When Zr2PdSi2 [Immm] (+1% uniaxial strain along [010]) is calculated with MS1, the volume is 17.0 Å³/atom.
When SrHfSe3 [Amm2] is calculated with GGA-PBEsol, the volume is 27.8 Å³/atom.
When SiI3At [Pmn21] (at 6 GPa) is calculated with rev-vdW-DF2, the volume is 32.0 Å³/atom.
When Mg6TiSe8 [Fm-3m] is calculated with HSE, the volume is 21.3 Å³/atom.
When WRhNi2 [P4/mmm] is calculated with r²SCAN, the volume is 12.5 Å³/atom.
We ran r²SCAN on Y4Al5Zn [Amm2] and found that its volume is 22.3 Å³/atom.
When Ti5WRu4 [P4/mmm] (at 2 GPa) is calculated with GGA-PBEsol, the volume is 14.3 Å³/atom.
We ran GGA-PBEsol on WMo2NbO8 [P2/m] and found that its volume is 11.0 Å³/atom.
When Ta3CoBi [P21/m] is calculated with GGA-PBEsol, the volume is 18.2 Å³/atom.
When C11b Cr2Al is calculated with GGA-PBEsol, the volume is 12.2 Å³/atom.
We ran HSEsol on MnP-type MoAs [Pnma] (+1.5% uniaxial strain along [010]) and found that its volume is 15.7 Å³/atom.
In experiments on C6H5NO3 (P21/m) at ambient pressure, the volume is 9.91 Å³/atom (125 K, diffraction). When C6H5NO3 [P21/m] (at 4 gigapascals) is calculated with HSE06+D3, the volume is 8.3 Å³/atom.
We ran OFR2 on Cs2AgRhCl6 [Fm-3m] and found that its volume is 25.2 Å³/atom.
Experimentally, C6H16O14 (P-1) has a volume of 7.50 Å³/atom (295 K, diffraction). When C6H16O14 [P-1] is calculated with HSE06+D3, the volume is 7.2 Å³/atom.
We ran r²SCAN on InGa3Sb3As7 [R3m] (remark: doubtful: it relaxed to a cell whose proportions differ from the given one's by over 8%) and found that its volume is 29.3 Å³/atom.
When BaGe3O4 [P-62c] (under biaxial strain of +0.8% in the (10-10) plane) is calculated with GGA-PBEsol, the volume is 16.7 Å³/atom.